Crystal & Space group & Functional & Remark & Computed band gap [eV] & measured \\
\hline
rock-salt TmAs & Fm-3m & HSE06 & 4f levels left out & 0.0 & - \\
CuTaS$_3$ & P2$_1$/m, no. 11 & HSE06 & - & 0.8 & CuTaS3 (Pnma): optical gap = 1.0 eV (roughly, at an unstated temperature, by diffuse reflectance, on a powder) \\
Gd$_2$RuOsP$_2$O$_2$ & P$\bar{4}$m2, no. 115 & HSE06 & - & 0.0 & - \\
FeNi$_2$Zn & I4/mmm, no. 139 & HSE06 & - & 0.0 & - \\
BaAg2GeSeS3 & P1 & HSE06 & - & 1.5 & - \\
ordered Mg$_3$In$_{0.75}$Ga$_{0.25}$ & P4/mmm, no. 123 & r2SCAN & - & 0.0 & - \\
Pb$_2$Nb$_2$O$_3$(SeO$_3$)$_4$ & C2/c, no. 15 & HSE06 & - & 3.9 & Pb2Nb2O3(SeO3)4 (monoclinic): band gap = 3.15 eV \\
p-dichlorobenzene (C$_6$H$_4$Cl$_2$) & P2$_1$/c, no. 14 & HSE06 & - & 4.9 & - \\